Simulation summary

Crystal  Space group  Case  Method  Remark  Result  experimental value
Cr2 Ti1  Fd3̄m  +1% uniaxial strain along [111], other dimensions held  PET-OMat-S (machine-learned potential)  -  lowest ω_opt(Γ) (< 0 if imaginary) 226.9 1/cm  -
Cu1 N1 Zr2  R3m  -  GGA-PBEsol  -  ΔH_f -0.91 eV/atom  -
ordered InP₀.₂Sb₀.₈  I4̄  -  GGA-PBEsol  -  bulk modulus B 46 GPa  -
Ag2 Ni1 O4 Pt1  P2/m  -1.5% uniaxial strain along [010]  r²SCAN  without LO-TO splitting  highest-frequency Γ mode without LO–TO splitting 672 1/cm  -
Sc1 Zn2  P6/mmm  -3% biaxial strain in the (0001) plane, other dimensions held  OFR2  -  average DOS within approximately ±0.2 eV of the Fermi level 0.577 states/eV per atom; Fermi-surface average of v_F 5.186 10⁵ m/s; E(ε) − E(0) 28.54 meV/atom; mean in-plane stress σ_∥ (positive = tensile) -9.330 GPa  -
Ag2 Mg1 S4 Si1  I4̄2m  -  vdW-DF2  -  ΔH_f -0.84 eV/atom  -
Pb3HgSe3Te  R3m  -  GFN1-xTB (tight binding)  doubtful: the cell is unstable against strain in DFT  bulk modulus B 86 GPa  -
ordered Sn₀.₃₇₅Si₀.₃₇₅Ge₀.₂₅  Cm  -  LDA  -  volume per atom 24.8 Å3/atom  -
Ti6PdAs2  P-62m  -  GGA-PBEsol  -  lowest ω_opt(Γ) (< 0 if imaginary) 126.4 1/cm; e-ph resistivity at 300 K (I ∥ ab) 108.7 micro-ohm cm; ρ_ph(300 K) along c 28.32 micro-ohm cm; electron-phonon coupling constant λ 0.473; electron mean free path at 300 K 2.719 nm  -
B2 NiMn  -  +4.5% uniaxial strain along [001]  HSE  -  net magnetic moment μ 2.50 μB/atom  -
Pt3 Si2 Zr1  P6/mmm  -  GGA-PBEsol  -  average DOS within approximately ±0.2 eV of the Fermi level 0.741 states/eV per atom; shear modulus (VRH average) 56.65 GPa; VRH-averaged elastic modulus E 156.0 GPa; stiffness matrix element C11 277.6 GPa; stiffness matrix element C12 167.3 GPa; stiffness matrix element C13 159.9 GPa  -
ordered In₁.₅Al₀.₅O₃  R3  -  GGA-PBEsol  -  average electron effective mass 0.21 m₀  -
Al1 Ga4 N1 P3 Sb1  Cm  -  PET-MAD-S 1.6 (machine-learned potential)  -  θ_D from the mean sound velocity 401.1 K  -
Ag8 Al1  I4/mmm  -  r²SCAN  -  volume per atom 17.0 Å3/atom  -
Tl3In2Cl2Br3  Cm  -  PET-MAD-S 1.6 (machine-learned potential)  -  ΔH_f -1.01 eV/atom  -
RbTlBa2Cl6  R3  -  r²SCAN  without LO-TO splitting  highest-frequency Γ mode without LO–TO splitting 210 1/cm  -
C5 Ta2 Ti2 W1  P3m1  -  optB88-vdW  doubtful: it includes the strain energy of another functional's geometry  ΔH_f -0.28 eV/atom  -
zinc telluride (ZnTe)  -  -2.4% uniaxial strain along [110]  CHGNet 0.3.0+D3(BJ) (machine-learned potential)  -  volume per atom 28.2 Å3/atom  unstrained ZnTe (F-43m): volume = 28.22 Å³/atom (diffraction)
Br4 Fr1 Rb3  Cmmm  -  B1WC  -  volume per atom 42.9 Å3/atom  -
Pt2 Te1  P6₃/mmc  +3% uniaxial strain along [1-100]  GGA-PBEsol  -  volume per atom 19.3 Å3/atom  -
In1 Ni4 Sc1  Cmmm  -  GGA-PBEsol  -  calculated E_g 0.00 eV  -
Ag2 Ba1 Pt3  P6/mmm  -  TM  -  volume per atom 19.8 Å3/atom  -
Rb2AgBiCl6  Fm-3m  on the lattice of Cs2AgBiCl6  LDA  -  average electron effective mass 0.35 m₀  -
Ca2TeF2  I4/mmm  -  HLE17  -  average electron effective mass 1.61 m₀  -